DFT results

Within r2SCAN+U, zircon-type GdCrO4 is found to have a saturation magnetization of 1.14 T and an energy of the lowest non-ferromagnetic order relative to the ferromagnetic state of 2 meV per magnetic atom. In the lab, GdCrO4 (I41/amd) shows a saturation moment per atom of 1.312 μB (powder, 4 K, SQUID magnetometry at 9 T).

W2O5 in P2/m was studied in r2SCAN, where its saturation magnetization equals 0.00 T and its modulus of the electron spin polarization P(E_F) equals 0.00 %.

Within r2SCAN+U, Sr2MnZrO6 in Fm-3m is found to have a saturation magnetization of 0.00 T.